DFT results

orthorhombic Ge2N2O in #36, neutral Li interstitial defect, 30-site supercell, all Δμ = 0 relative to the elemental phases | SevenNet-l3i5 (machine-learned potential) | defect formation energy: -1.21 eV
GeBiScTe4, atomically thin sheet | WC (remark: doubtful) | ionization energy: 5.74 eV
trigonal Al2InScN4 in #156, (11-20) surface, 8.3 Å thin film | DFT-PBE | electron affinity: 3.32 eV
monoclinic CrMoSiGe in #4 | DFT-PBE | shortest distance between two atoms: 2.379 Å
cubic Ni2Zr4N in #227, Ti incorporated on the Zr sublattice (6-fold site), site fraction 1/16 | DFT-PBEsol | density of states within about 0.4 eV of the Fermi level: 0.988 states/eV per atom
BiSb3SeTe5 in Cm, sheet, 2 layers | PBEsol+D3(BJ) | ionization energy: 4.67 eV
Heusler InCu2Lu in #225, Zn incorporated on the In sublattice, site fraction 1/8 | SevenNet-0 (machine-learned potential) | substitution energy: 0.30 eV
NiAgAl2 in R-3m | MACE-MPA-0 (machine-learned potential) | energy of formation: -0.21 eV/atom
BiSbSeTe2 in C2/m, sheet, 3 layers | HSE06@PBE | ionization energy: 4.91 eV
tetragonal PbLa2S4 in #122, Au incorporated on the Pb sublattice, site fraction 1/4 | DFT-PBE (remark: doubtful) | substitution energy: 2.18 eV
trigonal Co2PdSi6 in #164, (10-11) surface, 9.3 Å thin film | DFT-PBE | density of states within about 0.2 eV of the Fermi level: 0.412 states/eV per atom
InGaAlAs3 in P3m1, (11-20) surface, 8.3 Å film | MACE-MPA-0 (machine-learned potential) | surface energy: 0.50 J/m2
orthorhombic Si8CGe7 in #38, As incorporated on the Ge sublattice (site 2 of 4), 14.3% As doping | DFT-r2SCAN | density of states within about 0.4 eV of the Fermi level: 0.134 states/eV per atom
zinc-blende gallium(III) nitride in #216, (110) surface, 6.4 Å thin film | BLYP | ionization energy: 5.49 eV; vs experiment: GaN (P63mc): ionisation energy = 7.5 eV (p-type; sum of electron affinity and band gap)
TiHfSe4 in P-3m1, Bi substituting for Hf, 1 in 4 | rev-vdW-DF2 (remark: doubtful) | lattice constant c: 12.03 Å | change in volume per atom: 2.899 %
stishovite (SiO2) in P42/mnm | PET-OMat-S (machine-learned potential) | volume: 8.0 Å³/atom; vs experiment: volume = 7.75 Å³/atom (diffraction)